{"compound": "RuRh", "space_group": "No. 166", "method": "WC", "N(E) within ~0.2 eV of EF [states/eV per atom]": 1.066, "Fermi velocity averaged over the Fermi surface [10⁵ m/s]": 5.505}
{"compound": "CoCuGe2", "space_group": "No. 31", "system": "biaxial ε∥ = +0.5%, (100) plane", "method": "DFT (PBEsol)", "lattice parameter along the a axis [Å]": 3.454, "length of lattice vector b [Å]": 5.363, "unit-cell edge length c [Å]": 5.837, "calculated density [g/cc]": 8.224, "average nearest-neighbor distance [Å]": 2.346, "shortest Ge–X distance (X in the first shell) [Å]": 2.328}
{"compound": "PdMoTe4", "space_group": "No. 164", "system": "at 0.5 GPa", "method": "rev-vdW-DF2", "N(E) within ~0.2 eV of EF [states/eV per atom]": 0.645}
{"compound": "WCrO4", "space_group": "No. 113", "system": "biaxial ε∥ = -1.5%, (110) plane", "method": "r2SCAN meta-GGA", "highest spin magnetic moment among all atomic sites [Bohr magnetons]": 2.037}
{"compound": "rock-salt LaN", "space_group": "Fm-3m", "method": "rSCAN", "remark": "doubtful: it includes the strain energy of another functional's geometry", "ΔHf [eV per atom]": -1.5, "measured": "formation enthalpy -71.5 kcal/mol (298 K)"}
{"compound": "TaNb2WC4", "space_group": "Pmm2", "method": "revPBE", "calculated bandgap [eV]": 0.0}
{"compound": "TiO2 (titanium(IV) oxide)", "space_group": "No. 154", "method": "GFN1-xTB (tight binding)", "volume per atom [Å³ per atom]": 17, "measured": "TiO2 (P42/mnm): volume 10.40 Å³/atom (diffraction)"}
{"compound": "Pb4S3Se", "space_group": "Cmmm", "system": "+1.5% biaxial strain in the (001) plane", "method": "DFT (PBE)", "min. optical phonon freq. at Γ (imag. as negative) [1/cm]": -50.41}